DFT results

| compound | space group | case | functional | remark | result | lab value |
|---|---|---|---|---|---|---|
| Co2GeSi | P21 | -1% uniaxial strain along [001] | PBE | - | lattice constant a 6.414 Å; lattice constant b 4.544 Å; lattice constant c 6.369 Å; density 7.823 g/cm³; mean distance to the nearest neighbour 2.332 Å; shortest distance from Co to its first shell of neighbours 2.286 Å | - |
| cobalt monogermanide (CoGe) | Pnma | - | RPBE | - | formation energy -0.2 eV per atom | - |
| wurtzite BeTe | P63mc | - | vdW-DF-C09 | - | calculated smallest direct gap 3.442 eV | BeTe (F-43m): smallest direct gap = 4.2 eV |
| CsCl-type FeCo | - | - | PW91 | - | density of states within about 0.2 eV of the Fermi level 0.744 states/eV per atom; mean Fermi velocity 3.811 10⁵ m/s; spin polarisation near the Fermi level -58.63 %; largest spin moment on one atom 2.759 μB | ordered moment = 2.8 μB (for Fe, ordered alloy, approximate, neutron diffraction and magnetization) |
| Si2GeO6 | C2 | +0.75% biaxial strain in the (001) plane | SevenNet-0 (machine-learned potential) | - | volume 14 Å³ per atom | - |
| AgCrS2O8 | C2/m | - | PBE+U | - | volume 14 Å³ per atom | - |
| GaAl5P3As3 | P3m1 | - | PBEsol | - | volume 22 Å³ per atom | - |
| TaNb5N6 | P-6 | - | PBE | - | density of states within about 0.4 eV of the Fermi level 0.142 states/eV per atom | - |
| ZnHgAsBr | P3m1 | - | SevenNet-l3i5 (machine-learned potential) | - | elastic constant C44 4.31 GPa; Poisson's ratio (Hill average) 0.291; longitudinal speed of sound in a polycrystal 2.092 km/s; transverse speed of sound in a polycrystal 1.135 km/s; elastic Debye temperature 122.9 K | - |
| IrPtGe2 | Pmn21 | (001)-plane biaxial strain: +1.6% | PBEsol | - | calculated band gap 0.0 eV | - |
| Lu3GeN3O2 | Fmm2 | - | PBEsol | - | calculated smallest direct gap 2.578 eV | - |
| titanium orthosilicate (TiSiO4) | Cmmm | - | RPBE+U | without LO-TO splitting | highest zone-center phonon 811 cm⁻¹ | - |
| Ba2ScTaO6 | P4/mmm | - | HSE03 | - | calculated smallest direct gap 2.305 eV | Ba2ScTaO6 (Fm-3m): band gap = 4.66 eV (powder, diffuse reflectance) |
| TiSiC2 | R3m | - | PET-OMat-S (machine-learned potential) | - | volume 12 Å³ per atom | - |
| HfSn2GeO8 | Imm2 | - | GLLB-SC | - | calculated band gap 3.5 eV | - |
| HfTaS2Te2 | - | sheet, -0.5% biaxial strain in its plane | LDA | - | work function 4.7 eV | - |
| Hf2VCN2 | P-3m1 | - | TPSS | doubtful | density of states within about 0.2 eV of the Fermi level 0.442 states/eV per atom | - |
| Al2PSb | P-4m2 | +1.2% shear strain between [110] and [001] | PET-OMAD-S (machine-learned potential) | - | lowest optical phonon at the zone centre (negative if imaginary) 92.93 cm⁻¹ | - |
| scandium orthoniobate (ScNbO4) | Cmmm | uniaxial [100] strain of +1.5%, laterally clamped | MACE-MPA-0 (machine-learned potential) | - | energy relative to the unstrained cell 3.668 meV/atom; uniaxial stress, positive in tension 6.296 GPa | - |
| InGaAlP3 | P3m1 | - | PBE | - | calculated band gap 1.2 eV | - |
| SnSi2 | P3m1 | - | B3LYP | - | calculated band gap 1.0 eV | - |
| ordered Ba0.5Ca0.5HfO3 | P4/mmm | - | r2SCAN | - | elastic constant C33 357.1 GPa; elastic constant C44 71.21 GPa; Poisson's ratio (Hill average) 0.265; longitudinal speed of sound in a polycrystal 6.369 km/s; transverse speed of sound in a polycrystal 3.604 km/s; elastic Debye temperature 494.2 K | - |
| tetradymite-type Sb2SeTe2 | R-3m | - | MACE-MPA-0+D3(BJ) (machine-learned potential) | - | volume 30 Å³ per atom | volume = 30.32 Å³/atom (302 K, diffraction) |
| zinc-blende CuCl | F-43m | +1.5% biaxial strain in the (110) plane, other dimensions held | GFN1-xTB (tight binding) | - | energy relative to the unstrained cell 3.734 meV/atom; mean in-plane stress, positive in tension 1.855 GPa | - |
| W4S5Se3 | P3m1 | -1% biaxial strain in the (0001) plane | r2SCAN | - | hole mass (harmonic mean over directions) 0.883 m_e | - |
| lead(II) titanate (PbTiO3) | Amm2 | - | PBE | - | lattice constant a 3.913 Å; lattice constant b 5.694 Å; lattice constant c 5.852 Å; density 7.719 g/cm³; mean distance to the nearest neighbour 1.986 Å | PbTiO3 (P4mm): density = 7.9 g/cm³ (single crystal) |
| FeAg3 | Pmm2 | - | PBE | - | magnetic moment 0.7 μB per atom | - |
| ordered PtGe0.5Si0.5 | Pmn21 | - | PBE | - | longest distance from Ge to its first shell of neighbours 2.999 Å | - |
| KYHf2O6 | Amm2 | - | HSE06 | - | calculated band gap 5.7 eV | - |
| TiNi | P-6m2 | - | PBEsol | - | density of states within about 0.2 eV of the Fermi level 1.369 states/eV per atom; mean Fermi velocity 2.162 10⁵ m/s | - |
| ordered NbAs0.25P0.75 | C2 | uniaxial [010] strain of +2.4%, laterally clamped | PBE | - | mean distance to the nearest neighbour 2.568 Å; shortest distance from P to its first shell of neighbours 2.556 Å; longest distance from P to its first shell of neighbours 2.601 Å | - |
| CuAu-ordered GaP0.5As0.5 | P-4m2 | - | r2SCAN | - | calculated smallest direct gap 1.535 eV | GaP0.5As0.5 (alloy, F-43m): smallest direct gap = 2.04 eV (polycrystal, 1e+17 carriers per cm³, 300 K, electroreflectance) |